Calculated properties

| compound | symmetry | system | method | remark | volume [Å³/atom] | measured |
|---|---|---|---|---|---|---|
| FeB | Pnma | no spin | DFT-PBEsol | - | 7.6 | FeB (Pnma): volume = 8.23 Å³/atom (300 K, diffraction) |
| NbCo$_2$Al$_3$ | P4/mmm | - | DFT-PBEsol | - | 12.9 | - |
| A15 Nb$_3$Al | Pm$\bar{3}$n | at 3 GPa | r²SCAN+SOC | - | 17.1 | - |
| Mg6BiSbN | F-43m | +3% biaxial strain in the (001) plane | SG4 | - | 20.0 | - |
| wurtzite ZnPo | - | +2% biaxial strain in the (0001) plane | SG4 | - | 31.7 | unstrained ZnPo (F-43m): volume = 31.39 Å³/atom (diffraction) |
| TaSn$_2$ | Fddd | - | DFT-r2SCAN | - | 22.4 | volume = 22.04 Å³/atom (diffraction) |
| HfTiFe$_3$Sb$_2$ | Cm | Cm order | DFT-PBEsol | - | 15.2 | - |
| WMo$_2$Co | R$\bar{3}$m | - | PET-OMat-S (machine-learned potential) | - | 14.8 | - |
| H8Co3P2O12 | P21/c | - | CHGNet 0.3.0 (machine-learned potential) | - | 9.0 | - |
| Cd$_4$ZnSTeSe$_3$ | C2 | +1.6% uniaxial strain along [010] | PET-OMAD-S (machine-learned potential) | - | 27.4 | - |
| NbV$_4$Pd$_5$ | P4/mmm | - | BEEF-vdW | - | 14.8 | - |
| GaAlSb$_2$ | Pmm2 | - | DFT-PBEsol | - | 29.0 | - |
| CeSn | Pm$\bar{3}$m | - | DFT-r2SCAN | - | 29.2 | - |
| Pt$_4$In$_3$Al | I4/mmm | - | DFT-PBEsol | - | 16.7 | - |
| C$_2$H$_2$N$_2$O | Pnma | at 4 GPa | rVV10 | - | 9.1 | - |
| LaCoGe | P4/nmm | -1.5% biaxial strain in the (001) plane | rVV10 | - | 20.8 | unstrained LaCoGe (P4/nmm): volume = 20.60 Å³/atom (diffraction) |
| HfAu$_8$ | I4/mmm | - | DFT-r2SCAN | - | 17.9 | - |
| GaB$_5$N$_3$Sb$_3$ | Cm | - | DFT-PBEsol | - | 14.8 | - |
| Ga2B2As3Sb | P3m1 | -1% biaxial strain in the (10-10) plane | DFT-r2SCAN | - | 19.1 | - |
| TaCo2 | Fd-3m | no spin | OFR2 | - | 12.2 | TaCo2 (Fd-3m): volume = 12.59 Å³/atom (diffraction) |
| SrRu2Ga2 | I4/mmm | - | TM | - | 18.8 | - |
| Cd$_3$ZnS$_3$Te | P3m1 | at 4 GPa | Stillinger-Weber (force field) | - | 24.1 | - |
| C6H10O6 | C2 | at 6 GPa | SevenNet-l3i5+D3(BJ) (machine-learned potential) | - | 7.0 | C6H10O6 (C2) at ambient pressure: volume = 9.23 Å³/atom (296 K, diffraction) |
| Pb$_4$MnSe$_2$Te$_3$ | I4mm | - | MACE-MPA-0 (machine-learned potential) | not the ground state | 31.4 | - |
| Mg$_2$Cd$_5$STe$_6$ | Cm | - | PET-MAD-S 1.6 (machine-learned potential) | - | 33.1 | - |
| GaB$_2$N$_2$P | P3m1 | - | MN15 | - | 9.6 | - |
| Ta3Co | Cmcm | - | DFT-PBEsol | - | 15.8 | - |
| AuPd$_2$CuSn$_2$ | P3m1 | +1% uniaxial strain along [1-100] | GAM | - | 17.8 | - |
| FeCo3Zn4 | P4/mmm | +3% biaxial strain in the (001) plane | DFT-r2SCAN | - | 12.5 | - |
| PbZn$_2$SeTe$_2$ | P3m1 | - | PET-OMat-S (machine-learned potential) | - | 32.2 | - |
| Hf$_3$RuC$_2$N$_2$ | R$\bar{3}$m | - | PET-OMat-S (machine-learned potential) | - | 11.4 | - |
| CoAg2Ni6Cu6 | Fmm2 | - | PET-OMat-S (machine-learned potential) | - | 12.1 | - |